Computed values

compound; space group; case; method; remark; result; expt.
Al₃N₂As; Cm; sulfur on the arsenic site (S_As), 1-in-5 replacement; DFT (r2SCAN); doubtful: it includes the strain energy of another functional's geometry; substitutional energy -1.4 eV; -
TiV2MoO8; P-1; -; r²SCAN+rVV10; -; "density of states within about 0.4 eV of the Fermi energy 0.384 states/eV per atom; spin polarization near EF 88.56 %; largest local magnetic moment (spin contribution) 1.151 Bohr magnetons"; -
CsCrF4; P-62m; -; DFT (r2SCAN); doubtful: it includes the strain energy of another functional's geometry; enthalpy of formation -3.2 eV atom⁻¹; -
PbTe; Fm3̄m; (110)-oriented surface, film thickness 4.5 Å; RPBE; -; electron affinity χ 3.2 eV; PbTe (Fm-3m): electron affinity 4.6 eV (photoemission)
chalcopyrite CdSnAs2; I-42d; (110) surface, 4.3 Å film; DFT (PBEsol); -; ionization potential (IP) 5.3 eV; -
CdZnO₂; Pmn2₁; neutral interstitial copper (Cuᵢ), supercell size: 32 atoms, reference: pure elements; SevenNet-l3i5 (machine-learned potential); -; defect formation energy 1.8 eV; -
B2 NiAl; -; (110)-oriented surface, film thickness 8.2 Å; MACE-MPA-0 (machine-learned potential); -; surface energy γ 1.6 J/m²; -
AgO; -; (101) surface slab, approximately 8 Å thick, with C on the outermost O sites; DFT (PBEsol); -; electron work function 5.2 eV; -
InAlP₂; P3m1; (112̄0)-oriented surface, film thickness 6.0 Å; HSE06@PBE; -; theoretical minimum direct band gap 2.130 eV; Al0.5In0.5P (alloy, F-43m): smallest direct gap 2.61 eV (film, 6e+17 carriers per cm³, p-type cladding layer in laser structure, photoreflectance)
M'-type YTaO₄; -; nitrogen on the oxygen site (N_O) (3-fold site), x_N = 12.5%; AM05; -; "total magnetic moment per cell 1 Bohr magnetons; largest local magnetic moment (spin contribution) 0.544 Bohr magnetons"; -
InGaAl₂P₂N₂; Pm; -; DFT (PBEsol); doubtful: it includes the strain energy of another functional's geometry; enthalpy of formation -0.4 eV atom⁻¹; -
MnS; Fm3̄m; -; DFT (LDA); not the ground state; "density of states within about 0.2 eV of the Fermi energy 0.753 states/eV per atom; avg. Fermi velocity vF 5.621 10⁵ m/s; spin polarization near EF -29.15 %; largest local magnetic moment (spin contribution) 3.428 Bohr magnetons"; ordered moment 4.54 μB (for Mn, at 4.2 K, by neutron diffraction)
ZnP2; P41212; (001) surface, 13.8 Å film; PET-OMat-S (machine-learned potential); -; surface energy γ 0.5 J/m²; -
WC-type NbN; P-6m2; -; optB88-vdW; -; density of states within about 0.2 eV of the Fermi energy 0.116 states/eV per atom; -
Pb₅S₄Te; C2/m; (010)-oriented surface, film thickness 8.6 Å; PET-OMat-S (machine-learned potential); -; surface energy γ 0.2 J/m²; -
rock-salt CdTe; Fm-3m; -; DFT (LDA); doubtful; density of states within about 0.4 eV of the Fermi energy 0.390 states/eV per atom; -